DFT results

Crystal	Space group	System	Method	Result	measured
MnFeF5	Pnma	-	r2SCAN+U	D_calc 3.69 g cm⁻³; signed distance to the hull of all other phases (positive above) 17 meV atom⁻¹	-
Li3Mn8Al5	I4/mmm	-	DFT (r2SCAN)	E_form -0.13 eV per atom	-
Cu2O(SO4)	P43212	-	r2SCAN+U	calculated band gap 2.05 eV	-
TiW2O6	P21	-	r2SCAN+U	magnetic moment 0.22 μ_B/atom	-
GaGeO3	P-31m	-	DFT (r2SCAN)	shear modulus μ 64 GPa; elastic modulus (E) 165 GPa	-
Cd2SbAs	Pca21	-	HSE06+D3	cell volume per atom 25.1 A^3/atom	-
NiSi2O5	P1	-	r2SCAN+U	E_form -2.61 eV per atom	-
CaAgCoF6	P212121	-	r2SCAN+U	cell volume per atom 13.6 A^3/atom	-
P2ON2F2	Fdd2	-	hybrid DFT (HSE06)	calculated E_g (direct) 6.73 eV	-
Gd4O5	Pbca	-	DFT (r2SCAN)	cell volume per atom 17.8 A^3/atom	-
Ba3Nb2Mo2O12	C2/c	-	DFT (r2SCAN)	D_calc 6.24 g cm⁻³; signed distance to the hull of all other phases (positive above) 36 meV atom⁻¹; energy of cohesion 6.23 eV per atom	-
MgHg4Se5	I-4m2	-	r2SCAN+rVV10	cell volume per atom 28.4 A^3/atom	-
Nb6Fe7Al16	Fm-3m	-	DFT (r2SCAN)	compression modulus 140 GPa	-
MnFeCo2Al4	Imm2	(101) surface	DFT (r2SCAN)	surface energy per unit area 2.05 J/m^2	-
Li2V(PO4)F2	Pnma	-	r2SCAN+U	cell volume per atom 10.2 A^3/atom	-
SrTl2	P63/mmc	-	DFT (r2SCAN)	cell volume per atom 31.4 A^3/atom	volume 30.53 Å³/atom (diffraction)
Hf5Ti2B2	P21	-	DFT (r2SCAN)	maximum atomic magnetic moment μ_max 0.67 μ_B; magnetization 0.00 T; absolute DOS spin polarization at E_F 0.00 %; energy gain of the FM state over the most stable alternative spin configuration -6 meV per magnetic atom	-
La3Mg4Sb5O21	C2	-	DFT (r2SCAN)	D_calc 5.81 g cm⁻³; signed distance to the hull of all other phases (positive above) 48 meV atom⁻¹; energy of cohesion 5.19 eV per atom	-
AlPO4	Imma	-	DFT (r2SCAN)	high-frequency dielectric constant ε_∞ (r2SCAN) 2.98	AlPO4 (P3221): electronic permittivity 2.32 (in the basal plane, optical value quoted from Weber's handbook)
Cu2RhIrRe2S8	I-4	(100) surface	DFT (r2SCAN)	WF 4.88 eV	-
Mg2CrBi	P-1	-	r2SCAN+rVV10	maximum atomic magnetic moment μ_max 3.34 μ_B; magnetization 0.00 T; absolute DOS spin polarization at E_F 4 %	-
AuCr2SbO4	P3	-	r2SCAN+U+rVV10	D_calc 7.37 g cm⁻³; signed distance to the hull of all other phases (positive above) 55 meV atom⁻¹	-
WGe2	Pnma	-	DFT (r2SCAN)	E_form 0.07 eV per atom	-
Zr2Nb3Fe7	P-3m1	(10-10) facet	DFT-PBEsol	WF 3.97 eV	-